Computed values

Task: estimate the PET-OMat-S (machine-learned potential) result for O2Si in No. 4 (at 16 GPa).
Answer: volume per atom 11.1 A^3/atom
Experimentally, O2Si (P3121) at ambient pressure has a volume of 12.62 Å³/atom (diffraction).